Simulation summary

formula  space group  case  method  remark  result  measured
HfPbS3  Pnma, orthorhombic  uniaxially strained by -0.5% along [010]  PBE  -  lattice constant a 9.333 Å; lattice constant b 3.769 Å; lattice constant c 14.19 Å; density 6.411 g/cm³; mean distance to the nearest neighbour 2.580 Å; shortest distance from S to its first shell of neighbours 2.516 Å  HfPbS3 (Pnma): a = 8.988, b = 3.739, c = 13.924 Å (diffraction, on the paper's own axes); unstrained HfPbS3 (orthorhombic, Pnma): density = 6.84 g/cm³ (X-ray density)
NiPtFe2  Pmmm, orthorhombic  biaxially strained by -1.6% in the (010) plane  PBEsol  -  volume 12.0 Å³ per atom  -
IrO2  Fm-3m, cubic  in the unit cell of HfO2  LDA  -  density of states within about 0.2 eV of the Fermi level 0.474 states/eV per atom; mean Fermi velocity 4.613 10⁵ m/s; largest spin moment on one atom 0.000 μB  -
TaVSe4  Cmmm, orthorhombic  -  PBE  -  calculated band gap 0.00 eV  -
MoW3S6Se2  Cm  +1.6% uniaxial strain along [001], other dimensions held  GFN1-xTB (tight binding)  -  hole mass (harmonic mean over directions) 1.195 m_e  -
cubic perovskite CsCdBr3  Pm-3m  -  PET-OMat-S+D3(BJ) (machine-learned potential)  -  volume 34.1 Å³ per atom  volume = 30.28 Å³/atom (diffraction)
ordered In0.75Ga0.25Te  -  free-standing 2D crystal, both in-plane lattice constants changed by +1.5%  PBE  -  ionization potential 5.35 eV  -
ZrTi2PbO6  I-42m, tetragonal  -  PBEsol  -  energy of formation -2.62 eV per atom  -
ordered Ga0.5Al0.5P  P-4m2, tetragonal  -  LAK  -  mean electron mass 0.56 electron masses  -
W3MoSe6Te2  P-6m2  -  HSE06  -  calculated smallest direct gap 0.861 eV  -
Nb2C  Fd-3m, cubic  -  PBE  -  density of states within about 0.4 eV of the Fermi level 0.713 states/eV per atom  -
SnFeCu2Se4  Fmm2, orthorhombic  biaxially strained by -0.8% in the (100) plane  MACE-MPA-0 (machine-learned potential)  -  volume 23.4 Å³ per atom  -
Cs2AgScF6  Fm-3m  -  HSE06  -  calculated smallest direct gap 5.933 eV  -
RuHfBa2O6  Fm-3m, cubic  -  PBEsol  -  energy of formation -2.73 eV per atom  -
NbTiB2  P4/mmm, tetragonal  -  PET-MAD-S 1.6 (machine-learned potential)  -  shear modulus (Hill average) 128.0 GPa; Young's modulus (Hill average) 313.9 GPa; elastic constant C11 355.2 GPa; elastic constant C12 133.9 GPa; elastic constant C13 79.10 GPa; elastic constant C33 423.8 GPa  -
HgPbTe2  P4/mmm  -  PET-MAD-S 1.6 (machine-learned potential)  -  volume 32.0 Å³ per atom  -
ZnRe  Pm-3m, cubic  in the unit cell of MnZn  PBE  -  density of states within about 0.2 eV of the Fermi level 0.791 states/eV per atom; mean Fermi velocity 5.918 10⁵ m/s  -
MoW2Se6  -  sheet  PBEsol  -  mean in-plane Young's modulus of the sheet 121.0 N/m  -
InCoO3  Pm-3m  -  revPBE  -  net moment 0.24 μB per atom  -
WS2  -  sheet, +1% uniaxial strain in its plane, at right angles to a shortest lattice vector  HSE06@PBE  -  ionization potential 5.89 eV  -
baddeleyite (ZrO2)  -  biaxially strained by +1.6% in the (100) plane  PBE  -  longest distance from Zr to its first shell of neighbours 2.361 Å; strain normal to the (100) plane -1.173 %  -
ordered AlP0.5As0.5  R3m, rhombohedral  biaxially strained by +2.4% in the (0001) plane  GW (G0W0 from PBE)  -  calculated smallest direct gap 2.496 eV  -
ZnCd2MgTe4  Cm, monoclinic  sheared by +3% between the [100] and [010] axes  r2SCAN  -  mean electron mass 0.13 electron masses  -
Mo2NbTi  C2/m, monoclinic  sheared by +3% between the [001] and [010] axes  PBEsol  -  density of states within about 0.2 eV of the Fermi level 1.079 states/eV per atom; mean Fermi velocity 4.668 10⁵ m/s; energy relative to the unstrained cell 3.471 meV/atom; shear stress 2.301 GPa  -
Al7N4P3  R3m, rhombohedral  in the unit cell of Ga7N4P3  PBEsol  -  calculated band gap 0.00 eV  -
Ru2CaBaO6  P4/mmm, tetragonal  -  MACE-MPA-0 (machine-learned potential)  without LO-TO splitting  top optical phonon 687 cm⁻¹  -
Pb2CaPSb  P3m1, trigonal  -  PBEsol  -  energy of formation -0.40 eV per atom  -
Bi2O2Se  I4/mmm  +4.5% uniaxial strain along [001]  MS2  -  volume 18.7 Å³ per atom  unstrained Bi2O2Se (I4/mmm): volume = 18.49 Å³/atom (diffraction)
AlGaBAs3  P3m1, trigonal  -  LDA  -  energy of formation -0.07 eV per atom  -
SnGe  P63mc  -  PET-OMAD-S (machine-learned potential)  -  volume 28.5 Å³ per atom  -
C54-TiSi2  -  at p = 1.5 GPa  PET-MAD-S 1.6 (machine-learned potential)  -  volume 13.7 Å³ per atom  TiSi2 (Fddd) at ambient pressure: volume = 14.14 Å³/atom (diffraction)
KBr  Fm-3m, cubic  in the unit cell of KI  r2SCAN  -  mean distance to the nearest neighbour 3.547 Å; mean distance from the Br site to its 6 nearest neighbours 3.547 Å  -